| crystal | symmetry | case | functional | remark | result | experiment |
|---|---|---|---|---|---|---|
| ω-Zr | P6/mmm | - | DFT (PBEsol) | - | second-order elastic constant C13 50.90 GPa; second-order elastic constant C33 205.5 GPa; second-order elastic constant C44 32.81 GPa; Poisson's ratio (Hill) 0.305; polycrystalline longitudinal elastic wave velocity vl 4.886 km s⁻¹; aggregate shear-wave velocity VS 2.587 km s⁻¹ | Poisson's ratio = 0.311 (ultrasonic velocities), longitudinal speed of sound = 4.996 km/s (polycrystal, ultrasonic interferometry at about 7-11 GPa), transverse speed of sound = 2.616 km/s (polycrystal, ultrasonic interferometry at about 7-11 GPa) |
| Ba₂OS | R3̄m, rhombohedral | (0001) biaxial strain, ε = +1% | PBE+D3(BJ) | - | volume per atom 27 Å^3/atom | - |
| NiO | R-3m | +1.5% biaxial strain in the (0001) plane | AM05 | - | maximum site-projected spin moment 1.266 μ_B | unstrained NiO (NaCl type, rhombohedrally distorted, R-3m): ordered moment = 1.8 μB (for Ni) |
| WV₃S₄Se₄ | P6̄m2, hexagonal | - | DFT (LDA) | - | average DOS within approximately ±0.4 eV of the Fermi level 0.521 states/eV per atom; spin polarization around the Fermi energy -6.53 %; maximum site-projected spin moment 0.478 μ_B | - |
| 2H-gallium(III) arsenide | - | [112̄0] axis strained uniaxially by +2.4% | DFT (PBE) | - | volume per atom 24 Å^3/atom | unstrained GaAs (F-43m): volume = 22.59 Å³/atom (diffraction) |
| NbCsSe₃ | Pm3̄m, cubic | - | DFT (PBEsol) | - | calculated bandgap energy 0.0 eV | - |
| Ce₂O₂S | P3̄m1, trigonal | - | DFT (PBE) | - | volume per atom 18 Å^3/atom | - |
| Ti₄ScHf₃Si₈ | Pm, monoclinic | - | PET-OMat-S (machine-learned potential) | - | bulk modulus B 142 GPa | - |
| CdMgAg₄La₂ | P4/mmm, tetragonal | - | DFT (PBE) | - | a-axis length 5.134 angstrom; cell parameter along the c axis 7.277 angstrom; crystal density 7.324 g/cm^3; nearest-neighbor distance averaged over all atoms 3.136 angstrom | - |
| Ge₂SSe | Pmn2₁, orthorhombic | - | rVV10 | - | longest Ge–X distance (X = first-shell neighbor) 2.631 angstrom | - |
| Ti3SSe5 | - | sheet, on the lattice of Mo3SSe5 | DFT (PBE) | doubtful: the gap is so narrow that the bands may be crossed or inverted | calculated bandgap energy 0.0 eV | - |
| LaCa₂CP | P4mm, tetragonal | - | MACE-MPA-0 (machine-learned potential) | - | volume per atom 25 Å^3/atom | - |
| SnGeSeTe | Pmn2₁, orthorhombic | [100] axis strained uniaxially by +0.75% | HSE06@PBE | - | calculated bandgap energy 0.7 eV | - |
| TiTaPb₂O₆ | Fm3̄m, cubic | - | revTPSS | - | D(EF) 0.272 states/eV per atom | - |
| NbMo₃S₄Se₄ | P3m1, trigonal | - | LDA (VWN) | doubtful | average DOS within approximately ±0.4 eV of the Fermi level 0.211 states/eV per atom | - |
| Zr₂HfN₃ | Cmcm, orthorhombic | - | PET-OMAD-S (machine-learned potential) | - | E_form -2.0 eV atom⁻¹ | - |